First-principles data

Q: What does OFR2 give for sulvanite Cu3VS4 in P-43m?
A: The volume is 19 Å³/atom.
In the lab, it shows a volume of 19.59 Å³/atom (diffraction).

Task: estimate the PBE+D3 result for orthorhombic perovskite NGO (remark: the highest of several in any direction).
Answer: LO phonon at Γ 618 cm⁻¹

Task: estimate the revPBE result for cubic FeV2O4.
Answer: isotropic shear modulus 40.0 GPa, isotropic Young's modulus 111 GPa, isotropic Poisson's ratio 0.392, elastic constant C11 211 GPa, elastic constant C12 153 GPa and elastic constant C13 153 GPa

Task: estimate the vdW-DF-cx result for LaSbS2Br2 in P21/c.
Answer: energy of formation -1.4 eV/atom

Q: What does HSE06 hybrid DFT give for TlPbI3 in Cmcm?
A: The theoretical band gap is 2.8 eV.
Measurements on it find a band gap of 2.25 eV (single crystal).

Q: What does revPBE+D3 give for MoI2 (molybdenum diiodide) in Cmce?
A: The net moment is 0.0 μB/atom.

Q: What does vdW-DF3-opt2 give for layered LiVO2 in R-3m?
A: The spin moment of V is 1.12 μB.

Q: What does B3LYP give for B33 ZrPd?
A: The volume is 20 Å³/atom.

Q: What does PBE0 give for CrP4 in C2/c?
A: The Debye temperature is 620 K.

Q: What does HSE06 hybrid DFT give for GaBr3 (gallium(III) bromide) in P21/c?
A: The energy of formation is -1.0 eV/atom.
When GaBr3 (phase not stated) is measured, the formation enthalpy is -386.6 kJ/mol, or -1.002 eV/atom (298 K).

Q: What does G₀W₀@HSE06 give for tetragonal TlS in I4/mcm (on the r2SCAN+rVV10 structure)?
A: The theoretical least direct gap is 1.94 eV.
Measurements on TlS (α-NaFeO2 type, R-3m) find an optical gap of 1.0 eV (normal conditions, approximate, optical absorption).

Q: What does r²SCANh give for GdScS3 in Pnma?
A: The spin moment of Gd is 7.00 μB.